First-principles data

Crystal & Symmetry & Functional & E_form [eV atom⁻¹] & measured \\
\hline
dilithium telluride (Li2Te) & P6_3/mmc & r2SCAN+rVV10 & -1.07 & Li2Te (Fm-3m): formation enthalpy = -85 kcal/mol (298 K) \\
CoMn & Pm-3m & r²SCAN & -0.12 & - \\
dialuminium titanium pentaoxide (Al2TiO5) & Pnma & r²SCAN & -3.23 & Al2TiO5 (Cmcm): formation enthalpy = -2625.5 kJ/mol (298 K) \\
Sc4Zr3O12 & P-1 & r²SCAN & -3.78 & - \\
Tc8Sc3Y & P3m1 & r²SCAN & -0.28 & - \\
B20 rhodium monogermanide & - & r²SCAN & -0.49 & RhGe (Pnma): formation enthalpy = -113.8 kJ/mol, or -0.5897 eV/atom (direct synthesis calorimetry) \\
PbFrAt3 & R-3c & r2SCAN+rVV10 & -0.94 & - \\
AcPtAs & P213 & r²SCAN & -1.24 & - \\
ammonium fluosilicate ((NH4)2SiF6) & I4/m & rev-vdW-DF2 & -1.65 & (NH4)2SiF6 (Fm-3m): formation enthalpy = -629.7 kcal/mol (298 K) \\
InK5Se4 & Pbca & r2SCAN+rVV10 & -1.24 & - \\
Lu2GeI2 & R-3m & r2SCAN+D4 & -1.33 & - \\
TaTi2Cu4LaO12 & P-1 & r2SCAN+U & -2.34 & - \\
VMg3O4 & R-3m & r2SCAN+U & -2.82 & - \\
Ru6ThY2 & C2/m & r²SCAN & -0.30 & - \\
Zr2O & Pnnm & r²SCAN & -1.96 & - \\
Ti3S4 & P-3m1 & rev-vdW-DF2 & -1.48 & - \\